Computed values

According to HSE06+D3, Rh has an elastic stiffness coefficient c33 of 527 GPa, an elastic stiffness coefficient c44 of 237 GPa and an elastic stiffness coefficient c66 of 237 GPa. Experimentally, it has a C44 of 184 GPa (single crystal).

At the HSE06+D3 level, hauerite (MnS2) in Pa-3, cubic (remark: D3 may have made this false) shows an elastic stiffness coefficient c33 of 138 GPa, an elastic stiffness coefficient c44 of 37.1 GPa and an elastic stiffness coefficient c66 of 37.1 GPa.

According to rev-vdW-DF2, RuO2 in Pa-3 has an elastic stiffness coefficient c33 of 479 GPa, an elastic stiffness coefficient c44 of 166 GPa and an elastic stiffness coefficient c66 of 166 GPa. In experiments on it, the C44 is 144 GPa (Brillouin scattering).

According to optB86b-vdW, Mn3Sn in P6_3/mmc, hexagonal has an elastic stiffness coefficient c33 of 241 GPa, an elastic stiffness coefficient c44 of 34.4 GPa and an elastic stiffness coefficient c66 of 68.1 GPa. As measured, it has a C33 of 165.3 GPa (hexagonal kagome, antiferromagnetic, single crystal, 300 K, resonant ultrasound spectroscopy), a C44 of 52 GPa (hexagonal kagome, antiferromagnetic, single crystal, 300 K, resonant ultrasound spectroscopy) and a C66 of 50.8 GPa (hexagonal kagome, antiferromagnetic, single crystal, 300 K, resonant ultrasound spectroscopy).